Computed values

Compound  Symmetry  Case  Method  Remark  Result  experiment
CdZn3O4  P-4m2  -  MACE-MPA-0+D3(BJ) (machine-learned potential)  -  elastic constant C44 43.75 GPa; Poisson's ratio from the Hill-averaged bulk and shear moduli 0.385; polycrystalline longitudinal sound velocity 5.242 km/s; S-wave velocity of the polycrystalline material 2.265 km/s; elastic-constant Debye temperature TD 322.8 K  -
Sr6Ag3AlSn2  C2  -1% uniaxial strain along [001]  SevenNet-0 (machine-learned potential)  -  ΔE vs. the undeformed cell 0.335 meV per atom; stress along the uniaxial loading direction (positive for tension) -0.313 GPa  -
VNb4N5  P-6m2  -  PBEsol  -  ΔEf -1.30 eV/atom  -
Ba2LaNbO6  R-3  -  MACE-MPA-0+D3(BJ) (machine-learned potential)  -  ΔEf -3.21 eV/atom  -
CaPtWO6  P312  -  LDA  -  elastic-constant Debye temperature TD 351.1 K  -
Ag2ZnSiS4  I-4  -  SOGGA  -  mean electronic dielectric constant ε∞ 6.745; static refractive index n(0) averaged over directions 2.597; double refraction (ne − no) -0.085  -
pyrite-type CdO2  -  -1.2% biaxial strain in the (110) plane  r2SCANh+SOC  -  theoretical E_gap 2.82 eV  -
ZrVAg  P4/nmm  -  PBEsol  -  phonon resistivity ρph perpendicular to c at T = 300 K 32.52 μΩ·cm; phonon-limited resistivity along the c axis at 300 K 60.21 μΩ·cm; total EPC strength λ 0.620; electron MFP at 300 K 4.074 nm  -
FeGaGe  P4/nmm  -  HSE06  -  theoretical E_gap 0.00 eV  -
TaNb3As2P2  Cm  -2.4% biaxial strain in the (001) plane  MACE-MPA-0 (machine-learned potential)  -  ΔE vs. the undeformed cell 21.58 meV per atom; mean in-plane normal stress in the tension-positive convention -8.924 GPa  -
MgCdHgZnTe4  Pm  -  r2SCAN+D3(BJ)  -  effective mass of electrons 0.11 mₑ  -
Ti2CO  P4/mmm  -  r2SCAN+rVV10  -  mean density of states in a window of roughly ±0.2 eV centred on EF 0.441 states/eV per atom; average Fermi velocity 5.751 10⁵ m/s  -
P2Se3  P-3m1  -  rVV10  -  bulk modulus B 42 GPa  -
SrZrSi2O7  Cmcm  -  PBEsol  -  V/N 13.0 Å³ per atom  SrZrSi2O7 (P21/c): volume = 13.28 Å³/atom (295 K, diffraction)
CaHg  Cmcm  -  HSE06  without LO-TO splitting  ω_max(Γ) 160 cm-1  -
ZnIn2S2Se2  C2  -  HSE06  -  unit-cell edge length a 7.921 Å; b-axis length 11.43 Å; lattice constant c 5.661 Å; density 4.688 g/cm3; mean NN distance 2.436 Å; angle β between the conventional lattice vectors a and c 134.4 deg  -